Computed values

chalcopyrite MgSiAs2 (temperature: 300, mass of: Si, mass: 116.2) was studied in Boltzmann equation in r²SCAN, with Si's mass set to 116.2, where its wave-like tunneling fraction of the lattice thermal conductivity at room temperature from the Boltzmann transport equation in r2SCAN with the mass of one element altered equals 0.84 %, its four-phonon contribution to the total scattering rate of heat-carrying phonons at room temperature with one element's mass modified (BTE, r2SCAN) equals 7.6 %, its Λ_50 at room temperature (phonon BTE, r2SCAN, mass of one element changed) equals 159.8 nm, its κ_ph,a (300 K, r2SCAN BTE, modified mass for one atomic species) equals 14.61 W/m·K, its b-axis lattice thermal conductivity at room temperature (BTE, r2SCAN) with the atomic mass of one element changed equals 14.61 W/m·K and its κ_L along c at room temperature (r2SCAN BTE, mass of one atomic species changed) equals 15.94 W/m·K.

Fe5Ga3 [Cmmm] was studied in DFT-r2SCAN, where its maximum local moment m_max equals 2.78 μB, its spontaneous magnetization equals 1.50 T, its absolute DOS spin polarization at E_F equals 12 % and its FM stabilisation energy against the most favourable competing order equals 73 meV per magnetic atom.

The (010) surface of Sr2Zn3 [Cmcm] was studied in DFT-r2SCAN, where its E_vac − E_F equals 2.54 eV.

Within r²SCAN+rVV10, RbHgCl3 [Pnma, No. 62] is found to have a magnetization M of 0.00 Bohr magnetons per atom.

the CeGaSbO6(2-1-12) surface [P312, No. 149] was studied in DFT-r2SCAN, where its E_surf equals 1.19 J/m2.

Within DFT-r2SCAN, Nb5Ge3B [P63/mcm, No. 193] is found to have a proportion of the positive part of the thermal expansion coefficient α at room temperature cancelled by phonons with Grüneisen parameter γ < 0, from the r2SCAN functional of 0.00 %, a direction-averaged CLTE at room temperature (full QHA with r2SCAN) of 7.8 ppm/°C and a CTE-mismatch stress per kelvin on a Si substrate (r2SCAN CTE) of 1.96 MPa/K.

Within a model fitted to full electron-phonon transport (PBEsol, on bands fitted to HSE06's), spinel MgSc2Se4 is found to have an optimal orientation-averaged n-type S²σ from a model fitted to full e-ph matrix elements of 2.8 μW/(cm K²).

Within DFT-r2SCAN, Ta2Cr2C3 [R-3m, No. 166] (no spin) is found to have a formation enthalpy of -0.28 eV atom⁻¹.

Mg2GaPN4 [Pc, No. 7] was studied in DFT-r2SCAN, where its magnetization M equals 0.00 Bohr magnetons per atom.

RaCuZnF7 [P21/c, No. 14] was studied in r²SCAN+U, where its magnetization M equals 0.00 Bohr magnetons per atom.

Within r²SCAN's bands fitted to HSE06's (with spin-orbit coupling), Na2SnS3 [Cmc21, No. 36] is found to have a band gap used in the calculation (HSE06 with spin-orbit coupling) of 3.04 eV.

Within DFT-r2SCAN, Ca5Sb2Te2 [Cmce, No. 64] is found to have a volume of 31.6 A^3/atom.

Within DFT-r2SCAN, the orthorhombic CaNbO3(120) surface is found to have an E_surf of 1.46 J/m2.

Within r²SCAN+rVV10, YHfNi [Cmcm, No. 63] is found to have a maximum local moment m_max of 0.23 μB, a spontaneous magnetization of 0.00 T, an absolute DOS spin polarization at E_F of 0.00 % and a FM stabilisation energy against the most favourable competing order of -5 meV per magnetic atom.

La2CoC [Immm, No. 71] was studied in DFT-r2SCAN, where its formation enthalpy equals -0.18 eV atom⁻¹.

Tb3GaC [Pm-3m, No. 221] was studied in DFT-r2SCAN (remark: 4f moments left out), where its magnetization M equals 0.00 Bohr magnetons per atom.

TiVSnC [P-3m1, No. 164] was studied in DFT-r2SCAN, where its volume equals 14.2 A^3/atom.

Within r²SCAN+U, CaMoF6 [R-3, No. 148] (remark: the magnetic order is undecided) is found to have a magnetization M of 0.25 Bohr magnetons per atom.

ScMn4Al8 [I4/mmm, No. 139] was studied in DFT-r2SCAN, where its volume equals 15.0 A^3/atom. As measured, it has a volume of 14.99 Å³/atom (diffraction).

Within optB86b-vdW, AlS [P63/mmc, No. 194] is found to have a D_calc of 2.24 g/cc and an energy relative to competing phases of 28 meV per atom.

Within HSE06, on the structure from r²SCANh, of the electrons alone, at long wavelengths, KTiTaO5 [Pnma] is found to have a n (HSE06) of 1.921 and a HSE06 birefringence of 0.225.

ZrTi2Sb [P42/mmc] was studied in DFT-r2SCAN, where its rms Fermi velocity equals 2.53 10⁵ m/s, its plasma frequency ω_p along a equals 2.63 eV, its plasma energy along the b direction equals 2.63 eV and its plasma energy along the c direction equals 3.89 eV.

Li4F3 [R-3m] was studied in r²SCAN+rVV10, where its D_calc equals 2.12 g/cc, its energy relative to competing phases equals 56 meV per atom, its cohesive energy (E_coh) equals 3.99 eV atom⁻¹ and its total density of states (TDOS) at E_F equals 0.05 per eV per atom.

Nd3MnBi5 [P63/mcm, No. 193] was studied in r²SCAN+rVV10, where its volume equals 28.7 A^3/atom. Experiment gives Nd3MnBi5 (P63/mcm) a volume of 28.09 Å³/atom (193 K, diffraction).